Cs2LiAl3F12 [R-3m] by r2SCAN => volume 13.6 Å³/atom; vs measured: volume 13.71 Å³/atom (diffraction)
Rb3BiBr6 [R3] by r2SCAN+rVV10 => volume 40.7 Å³/atom
CoGa2Te4 [I-4] by r2SCAN => density 5.56 g/cm³, energy above competing phases 18 meV/atom, cohesive energy 3.09 eV/atom
EuB2O3F2 [Pnc2] by r2SCAN+rVV10 => density 5.64 g/cm³, energy above competing phases 48 meV/atom, cohesive energy 6.33 eV/atom
ytterbium copper antimonide (YbCuSb) [P6_3/mmc], treated as non-magnetic by r2SCAN => bulk modulus 63 GPa
yttrium ruthenium germanide (YRuGe) [P-62m] by r2SCAN => volume 18.3 Å³/atom
Bi2TeO6 [P2_1/c] by r2SCAN => density 8.92 g/cm³, cohesive energy 3.92 eV/atom
calcium lutetium fluoride (Ca2LuF7) [Cmme] by r2SCAN => net magnetic moment 0.00 μB/atom